{"formula": "BaLiSn", "sg": "#194", "xc": "vdW-DF-C09", "density of states within about 0.2 eV of the Fermi level [states/eV per atom]": 1.204}
{"formula": "MoV2", "sg": "#164", "xc": "r2SCAN meta-GGA", "resistivity from phonons at 300 K (in the basal plane) [μΩ cm]": 16.73, "resistivity from phonons at 300 K (along c) [μΩ cm]": 19.54, "electron-phonon coupling constant λ": 0.569, "electrons' mean free path at 300 K [nm]": 4.232}
{"formula": "FrNbS4Tl2", "sg": "#121", "case": "+1.6% strain along [110], no Poisson relaxation", "xc": "DFT (PBEsol)", "static permittivity": 17}
{"formula": "In2Ga2AsP2Sb", "sg": "P2", "case": "+2% biaxial strain in the (100) plane, other dimensions held", "xc": "DFT (PBEsol)", "energy relative to the unstrained cell [meV/atom]": 8.437, "mean in-plane stress, positive in tension [GPa]": 2.549}
{"formula": "AlAsGaIn2N3", "sg": "#8", "xc": "HSE06 hybrid DFT", "calculated band gap [eV]": 0.0}
{"formula": "MoSi2-type AlAu2", "case": "+0.8% [110] uniaxial strain", "xc": "EAM (force field)", "energy relative to the unstrained cell [meV/atom]": 0.301, "uniaxial stress, positive in tension [GPa]": 0.707}
{"formula": "NiAs-type barium monoxide", "sg": "#194", "xc": "r2SCAN meta-GGA", "mean lattice thermal conductivity at 300 K [W/(m K)]": 4.714, "lattice thermal conductivity across the c axis at 300 K [W/(m K)]": 4.438, "mean lattice thermal conductivity at 300 K with a single isotope of each element [W/(m K)]": 4.726, "experimental value": "BaO (Fm-3m): thermal conductivity = 2.3 W/(m K) (300 K), thermal conductivity = 3 W/(m K) (ceramic, 298 K)"}
{"formula": "Cu2CdSiS4", "sg": "Pmn21", "case": "at 10 GPa", "xc": "r2SCAN meta-GGA", "longest distance from Cd to its first shell of neighbours [Å]": 2.477, "change in volume [%]": -9.393}